Formula & Space group & System & Functional & Remark & Result & measured \\
\hline
In₃BP₂As₂ & R3m & - & GGA-PBE & - & mass density 4.879 g/cm3; mean NN distance 2.385 Å; lattice parameter a 4.070 Å; unit-cell edge length c 40.35 Å; average distance from the B site to its 4 nearest neighbors 2.312 Å & - \\
Mg3HfSn2O9 & P4/mmm & - & GGA-PBEsol & - & mass density 5.453 g/cm3; mean NN distance 2.159 Å; lattice parameter a 4.013 Å; unit-cell edge length c 11.97 Å; average distance from the Mg site to its 12 nearest neighbors 2.832 Å & - \\
Cd₈Se₃Te₅ & Pm & ordered Pm structure with 33% unlike-atom pairs & r²SCAN & - & mass density 5.616 g/cm3; mean NN distance 2.742 Å; lattice parameter a 7.838 Å; length of lattice vector b 4.530 Å; unit-cell edge length c 15.01 Å; β (conventional cell) 100.1 deg & - \\
In₂PAs & R3m & - & GGA-PBE & - & mass density 4.974 g/cm3; mean NN distance 2.607 Å; lattice parameter a 4.293 Å; unit-cell edge length c 21.05 Å; average distance from the As site to its 4 nearest neighbors 2.656 Å & - \\
spinel Co₂SiO₄ & - & +0.8% equibiaxial strain in (110) & GGA-PBEsol & - & mass density 5.281 g/cm3; mean NN distance 1.775 Å; minimum first-shell coordination distance d_min of Co 2.067 Å; first-shell Co bond distance (max.) 2.090 Å; ε_⊥ (normal to the (110) plane) -0.798 % & unstrained Co2SiO4 (spinel, Fd-3m): density = 5.17 g/cm³ \\
Ag₃Zn₃CdSn & Pmm2 & - & GGA-PBEsol & - & mass density 8.669 g/cm3; mean NN distance 2.721 Å; lattice parameter a 3.188 Å; length of lattice vector b 8.363 Å; unit-cell edge length c 5.395 Å; average distance from the Cd site to its 10 nearest neighbors 2.992 Å & - \\
Ta3S4 & P63/m & - & GGA-PBE & - & mass density 8.233 g/cm3; mean NN distance 2.486 Å; lattice parameter a 9.677 Å; unit-cell edge length c 3.338 Å; average distance from the Ta site to its 8 nearest neighbors 2.619 Å & - \\
TaTi₃C₄ & P4̄3m & - & LDA & - & mass density 6.047 g/cm3; mean NN distance 2.024 Å; lattice parameter a 4.677 Å; average distance from the Ta site to its 4 nearest neighbors 2.036 Å & - \\
LiFePO₄ & R3̄ & - & GGA-PBE & not the ground state & mass density 3.195 g/cm3; mean NN distance 1.667 Å; lattice parameter a 4.910 Å; unit-cell edge length c 23.56 Å; average distance from the Fe site to its 6 nearest neighbors 2.151 Å & LiFePO4 (triphylite, Pnma): density = 3.45 g/cm³ \\
In₄AlSb₅ & I4̄ & - & GGA-PBE & - & mass density 5.177 g/cm3; mean NN distance 2.786 Å; lattice parameter a 10.35 Å; unit-cell edge length c 6.552 Å; average distance from the Sb site to its 4 nearest neighbors 2.838 Å & - \\
AuInSe₂ & P3m1 & - & GGA-PBEsol & - & mass density 7.071 g/cm3; mean NN distance 2.579 Å; lattice parameter a 4.304 Å; unit-cell edge length c 6.876 Å; average distance from the In site to its 4 nearest neighbors 2.678 Å & - \\
K2NiF4-type Sr₂CrO₄ & - & - & GGA-PBE & - & mass density 5.252 g/cm3; mean NN distance 2.102 Å; lattice parameter a 3.806 Å; unit-cell edge length c 12.71 Å; average distance from the Cr site to its 6 nearest neighbors 1.933 Å & a = 3.819, c = 12.505 Å (powder XRD) \\
Ge₂Ga₂Te₅ & R3m & - & rev-vdW-DF2 & - & mass density 6.226 g/cm3; mean NN distance 2.811 Å; lattice parameter a 4.090 Å; unit-cell edge length c 50.96 Å; average distance from the Ga site to its 6 nearest neighbors 2.886 Å & - \\
NaI & I41/amd & - & PBE+D3(BJ) & - & mass density 3.567 g/cm3; mean NN distance 3.098 Å; lattice parameter a 4.381 Å; unit-cell edge length c 14.55 Å; minimum nearest-neighbour distance for Na 3.098 Å & NaI (Fm-3m): density = 3.67 g/cm³ (nominal density) \\
SiGe₅P₈ & Pm & - & GGA-PBEsol & - & mass density 3.391 g/cm3; mean NN distance 2.313 Å; lattice parameter a 9.706 Å; length of lattice vector b 3.746 Å; unit-cell edge length c 9.853 Å; β (conventional cell) 119.1 deg & - \\
SrCoAsO2 & P4/mmm & - & GGA-PBEsol & - & mass density 5.779 g/cm3; mean NN distance 2.231 Å & - \\